First-principles data

Within PBEsol, Br₄Cu₂Zn in P4̄2m is found to have a V/N of 24.3 Å³/atom. Within PBEsol, CGaSc₂ in R3m is found to have a D(E) averaged from about 0.2 eV below to about 0.2 eV above E_F of 0.571 states/eV per atom, a mean magnitude of the group velocity on the Fermi surface of 2.991 10⁵ m/s, a Hill shear modulus of 41.17 GPa, an isotropic Young's modulus in the Voigt–Reuss–Hill (VRH) scheme of 107.5 GPa, a second-order elastic constant C11 of 167.8 GPa and a second-order elastic constant C12 of 75.00 GPa. Cu₃HgIrMg in R3m was studied in HISS, where its D(E) averaged from about 0.4 eV below to about 0.4 eV above E_F equals 0.284 states/eV per atom and its energy relative to the composition-weighted average of Mg₂IrCu₃ and Hg₂IrCu₃ in their R3̄m forms equals -37.04 meV/atom. Within r2SCAN, LaAlGe in I41md (on the lattice of LaNiGe) (remark: without LO-TO splitting) is found to have an ω_max(Γ) of 413 cm⁻¹. As measured, unstrained LaAlGe (body-centred tetragonal, I41md) has a highest zone-centre phonon of 353 cm⁻¹ (single crystal, 300 K, polarised Raman). Within optB86b-vdW, CGaV₂ MAX phase (+1.5% biaxial strain in the (0001) plane) is found to have a V/N of 12.0 Å³/atom. HfNiRuZn in Pmmm was studied in rSCAN, where its formation enthalpy equals -0.48 eV atom⁻¹. Within BEEF-vdW, As₃In₄P in P3m1 (remark: without LO-TO splitting) is found to have an ω_max(Γ) of 292 cm⁻¹. Al₂Cd₃InY₆ in Immm was studied in PBEsol (remark: without LO-TO splitting), where its ω_max(Γ) equals 237 cm⁻¹. AlAsPTl in P3m1 was studied in HSE06, where its calculated smallest valence-to-conduction band gap at the same k-point equals 0.472 eV. Pt₄S₃Se in I4̄2m was studied in HISS, where its V/N equals 19.2 Å³/atom. Within PET-OMat-S (machine-learned potential), GePd₄Si in P4/mmm is found to have a V/N of 16.3 Å³/atom. Within HSE06, AlN₂Sc in P4/nmm (at 4.5 GPa) is found to have a calculated smallest valence-to-conduction band gap at the same k-point of 1.244 eV. Within PBEsol, anatase TiO2 in I41/amd (+0.8% uniaxial strain along [001]) (remark: without LO-TO splitting) is found to have an ω_max(Γ) of 622 cm⁻¹. Experiment gives unstrained TiO2 (anatase, I41/amd) a highest zone-centre phonon of 639 cm⁻¹ (powder, Raman). Within PBEsol, AgCsTe in P6₃/mmc is found to have a hole effective mass (harmonic mean over directions) of 0.130 mₑ, a Hill shear modulus of 14.92 GPa, an isotropic Young's modulus in the Voigt–Reuss–Hill (VRH) scheme of 37.80 GPa, a second-order elastic constant C11 of 65.75 GPa and a second-order elastic constant C12 of 30.81 GPa. CsSe₄TlY₂ in P6̄m2 (-1% uniaxial strain along [0001]) was studied in optB88-vdW, where its V/N equals 30.5 Å³/atom. Within rev-vdW-DF2, Rh₂TiZn in Fm3̄m is found to have a V/N of 13.8 Å³/atom. AgAl₂CuSe₄ in I4̄2m was studied in DD-RSH-CAM, where its calculated smallest valence-to-conduction band gap at the same k-point equals 2.074 eV. Co₂LaLuSi₂ in Imma (+2.4% uniaxial strain along [100], other dimensions held) was studied in PET-OMat-S (machine-learned potential) (remark: doubtful: it relaxed to a cell whose proportions differ from the given one's by over 8%), where its strain energy E_s equals 5.124 meV/atom and its longitudinal stress in uniaxial tension (+) or compression (−) equals 3.465 GPa. Within HSE06, Ag₂Al₂Cu₃ in C2/m is found to have a Debye temperature (elastic) of 319.3 K. Within MACE-MPA-0+D3(BJ) (machine-learned potential), Ir3P3I5Cl in P31m is found to have a formation enthalpy of -0.50 eV atom⁻¹. Within HSE06, CuPdAu7 in P312 is found to have a compression modulus of 146 GPa. LiO in C2/m was studied in AFQMC, where its cohesion energy equals 3.739 eV atom⁻¹. NiVF6 in R-3 was studied in rVV10 (remark: not the ground state), where its D(E) averaged from about 0.2 eV below to about 0.2 eV above E_F equals 0.694 states/eV per atom, its DOS spin polarization near E_F equals 96.89 % and its largest on-site spin moment equals 1.677 μ_B. Within PBEsol, AuGaO₈Se₂ in C2/m is found to have an ε_s of 7.4. Within OFR2, C₂GeSi₂Sn in I4̄m2 is found to have a formation enthalpy of 0.40 eV atom⁻¹. Within rVV10, PScTa in P4/nmm (remark: doubtful: it includes the strain energy of another functional's geometry) is found to have a formation enthalpy of -0.83 eV atom⁻¹. AsB₂P in P4̄m2 was studied in LDA, where its V/N equals 12.2 Å³/atom. Cd₂MgS₄Zn in R3m was studied in PBEsol, where its second-order elastic constant C13 equals 43.65 GPa, its second-order elastic constant C33 equals 107.5 GPa, its second-order elastic constant C44 equals 16.92 GPa, its ν_H equals 0.356, its polycrystalline longitudinal sound velocity equals 4.711 km/s and its polycrystalline shear wave velocity equals 2.226 km/s. magnesium orthosilicate in P3̄m1 (+3% biaxial strain in the (0001) plane, other dimensions held) was studied in PET-OMAD-S (machine-learned potential), where its strain energy E_s equals 13.98 meV/atom and its average in-plane stress (tensile positive) equals 6.625 GPa. Mo₂TaW₃ in P4/mmm was studied in PBEsol, where its formation enthalpy equals -0.06 eV atom⁻¹. GaPdV in P6̄2m was studied in r2SCAN, where its D(E) averaged from about 0.2 eV below to about 0.2 eV above E_F equals 0.852 states/eV per atom, its DOS spin polarization near E_F equals 60.16 % and its largest on-site spin moment equals 1.858 μ_B. Within PET-MAD-S 1.6 (machine-learned potential), GeK₆PbSe₆ in Cm is found to have a Hill shear modulus of 9.87 GPa, an isotropic Young's modulus in the Voigt–Reuss–Hill (VRH) scheme of 24.91 GPa, a maximum zone-centre vibrational frequency of the computational cell of 290.4 cm⁻¹, an energy relative to the composition-weighted average of K₃GeSe₃ and K₃PbSe₃ in their C2/m forms of -6.766 meV/atom, a ν_H of 0.262 and a polycrystalline longitudinal sound velocity of 2.965 km/s.